PBE+D3(BJ) run on Sn2GeTe2Se4, sheet finished: calculated band gap = 0.00 eV
DFT-HSE06 run on Hf2ZrS2Se2Te2 (C2, monoclinic) finished: calculated band gap = 0.80 eV
DFT-PBEsol run on LaAu, (110) film, about 10 Å thick, with Sc for the outermost La finished: calculated band gap = 0.00 eV
HSE06@PBE run on ZrSSe (P3m1), sheet, 4 layers finished: calculated band gap = 1.32 eV [experiment: bulk ZrSSe (alloy, P-3m1): band gap 1.32 eV (optical absorption)]
PBEsol+D3(BJ) run on Sb2Te3 (R-3m, rhombohedral), sheet, 3 layers finished: calculated band gap = 0.24 eV [experiment: bulk Sb2Te3 (rhombohedral, R-3m): band gap 0.3 eV]
PBE0@PBE run on InGaS3 (Cc, monoclinic) finished: calculated band gap = 3.10 eV [experiment: InGaS3 (P61): band gap 2.73 eV (imaging spectroscopic ellipsometry)]
r2SCAN+D3(BJ) run on Ge3Si3P4As2 (Cm), sheet, 2 layers finished: calculated band gap = 1.29 eV
DFT-PBEsol run on CsCl-type SiCo, (1 1 0) slab, 17.7 Å film finished: calculated band gap = 0.00 eV
HSE06@PBE run on BiSbTe3 (P2_1/m, monoclinic), sheet, 2 layers finished: calculated band gap = 0.71 eV
HSEsol run on Ta2O5 (Pmmn, orthorhombic), (0 1 0) slab, 19.7 Å film finished: calculated band gap = 2.44 eV [experiment: bulk Ta2O5 (phase not stated): band gap 3.9 eV]
HSE06@PBE run on WSeTe (Pnma, orthorhombic), sheet, 1 layer finished: calculated band gap = 1.82 eV
r2SCAN+rVV10 run on Sb8Te3Se2S7 (Pm, monoclinic) finished: calculated band gap = 0.69 eV
B3LYP run on ordered Si0.625Ge0.375 (P-43m, cubic) finished: calculated band gap = 1.74 eV
DFT-PBE run on Na4SnS4 (P-42_1c, tetragonal) finished: calculated band gap = 2.08 eV [experiment: Na4SnS4 (tetragonal, second modification): band gap 3.25 eV]
DFT (LDA) run on ordered W0.5Mo0.5Se2 (C2/m, monoclinic), sheet, 2 layers finished: calculated band gap = 1.23 eV [experiment: W0.5Mo0.5Se2 (monolayer, P63/mmc): optical gap 1.65 eV (monolayer, 12 K, photoluminescence)]
HSE06@PBE run on anatase-type ZrO2, (1 1 0) slab, 7.1 Å film finished: calculated band gap = 5.25 eV [experiment: bulk ZrO2 (phase not stated): band gap 5.8 eV (indirect)]